Simulation summary

triclinic SiGe$_3$N$_4$O$_2$ (P1, triclinic) / evGW@r²SCAN / theoretical E$_g$ (direct): 6.263 eV
C9H4Cl3IO (P-1), at 6 GPa / r²SCAN+D3(BJ)-ATM / theoretical E$_g$ (direct): 3.377 eV
tetragonal RbKCdO$_2$ (I4mm, tetragonal), +3% biaxial strain parallel to (001) / WC / theoretical E$_g$ (direct): 1.693 eV
r-BN (R3m), +3% shear strain between [1-100] and [11-20] / AK13 / theoretical E$_g$ (direct): 5.488 eV [experiment: BN (hexagonal layered, P63/mmc): smallest direct gap = 6.36 eV (film, 300 K, photocurrent excitation spectroscopy)]
cubic BaZrO3 (Pm-3m), -1% biaxial strain in the (110) plane / PBEsol / theoretical E$_g$ (direct): 3.296 eV [experiment: unstrained BaZrO3 (cubic perovskite, Pm-3m): smallest direct gap = 5.3 eV (Γ-Γ)]
monoclinic SnBr$_4$ (C2/c, monoclinic), at a pressure of 8 GPa / SCAN0 / theoretical E$_g$ (direct): 4.104 eV
Hf3SnO8 (P-4m2) / SCAN / theoretical E$_g$ (direct): 3.209 eV
monoclinic LiH$_4$PCO$_3$ (P2$_1$/c, monoclinic), +2.4% uniaxial deformation along [010] / HSE06+D3(BJ) / theoretical E$_g$ (direct): 7.731 eV / hole effective mass (harmonic mean over directions): 3.746 m_e / strain energy E$_s$: 0.722 meV/atom / tension-positive uniaxial stress: 1.063 GPa
C5H14ClN3 (P21/c) / HSE06+D3 / theoretical E$_g$ (direct): 5.981 eV
trigonal Bi$_5$SbS$_4$Te$_5$ (P3m1, trigonal), +2% (0001) biaxial strain, out-of-plane dimension fixed / LDA / theoretical E$_g$ (direct): 0.235 eV
monoclinic Sr$_3$MoO$_6$ (C2/m, monoclinic), -0.75% uniaxial deformation along [010] / evGW0@r²SCAN / theoretical E$_g$ (direct): 4.466 eV
RbIBr (Cm) / HSE06 / theoretical E$_g$ (direct): 1.958 eV
orthorhombic Zn$_3$STe$_2$ (C222, orthorhombic), -0.75% biaxial strain parallel to (001) / HSEsol / theoretical E$_g$ (direct): 1.135 eV
orthorhombic CsNa$_2$Bi (Pmmn, orthorhombic), lattice parameters set to RbNa$_2$Bi values / HSE12s / theoretical E$_g$ (direct): 0.660 eV
tetragonal ZnSe (P4$_2$/mnm, tetragonal), -1.5% biaxial strain parallel to (100) / HLE17 / theoretical E$_g$ (direct): 2.348 eV [experiment: unstrained ZnSe (F-43m): band gap = 2.69 eV]
monoclinic Cd$_2$Al$_2$SiGeO$_8$F$_2$ (C2, monoclinic), -2.4% uniaxial deformation along [010] / HSE06 / theoretical E$_g$ (direct): 4.502 eV / strain energy E$_s$: 4.995 meV/atom / tension-positive uniaxial stress: -6.072 GPa
Rb2GeBr2I2 (I4/mmm), +2% biaxial strain in the (001) plane, other dimensions held / vdW-DF2 / theoretical E$_g$ (direct): 1.519 eV
AlO (Imm2), -3% biaxial strain in the (010) plane, other dimensions held / HSE06 / theoretical E$_g$ (direct): 3.119 eV / hole effective mass (harmonic mean over directions): 1.113 m_e / strain energy E$_s$: 27.75 meV/atom / average of the two in-plane principal stresses (tension taken as positive): -10.45 GPa
monoclinic La$_2$Hf$_2$O$_7$ (C2/m, monoclinic) / evGW0@r²SCAN / theoretical E$_g$ (direct): 6.266 eV
orthorhombic PbAu$_2$SiSe$_4$ (I222, orthorhombic), lattice parameters set to BaAu$_2$SiSe$_4$ values / HSE06 / theoretical E$_g$ (direct): 1.244 eV / hole effective mass (harmonic mean over directions): 0.561 m_e
scheelite-type YVO$_4$ / r²SCANh / theoretical E$_g$ (direct): 4.152 eV [experiment: YVO4 (zircon, I41/amd): band gap = 3.8 eV (single crystal, optical absorption and reflectance)]
monoclinic C$_6$N$_4$ (P2$_1$/c, monoclinic) / GLLB-SC / theoretical E$_g$ (direct): 3.205 eV
triclinic KSeO$_4$ (P-1, triclinic) / HSE06 / theoretical E$_g$ (direct): 5.703 eV
C9H7P3 (P-1), on the lattice of C9H7As3 / HSE06+D3(BJ) / theoretical E$_g$ (direct): 1.633 eV
tetragonal tungsten bronze K$_2$LaNb$_5$O$_{15}$ (P4/mbm, tetragonal) / HSE06 / theoretical E$_g$ (direct): 3.708 eV / hole effective mass (harmonic mean over directions): 2.019 m_e
cubic Rb$_2$AgBiBr$_6$ (Fm-3m, cubic) / HSE06@PBE / theoretical E$_g$ (direct): 3.244 eV
FeGa3 (P42/mnm), +1.5% uniaxial strain along [100] / rSCAN / theoretical E$_g$ (direct): 0.896 eV
monoclinic C$_2$F$_4$ (P2$_1$/c, monoclinic), at a pressure of 4 GPa / BLYP+D3(BJ) / theoretical E$_g$ (direct): 4.789 eV
cubic K$_2$SnCl$_6$ (Fm-3m, cubic) / AM05 / theoretical E$_g$ (direct): 2.229 eV
SrCaY4O8 (strontium calcium yttrium oxide) (#38), +1.2% biaxial strain in the (001) plane / optB88-vdW / theoretical E$_g$ (direct): 3.238 eV
LaSH (P-6m2) / GW (G0W0 from HSE06) / theoretical E$_g$ (direct): 3.974 eV
Y$_2$Zr$_2$O$_7$ pyrochlore, +2.4% uniaxial deformation along [001] / HSE06 / theoretical E$_g$ (direct): 4.467 eV / strain energy E$_s$: 6.078 meV/atom / tension-positive uniaxial stress: 6.478 GPa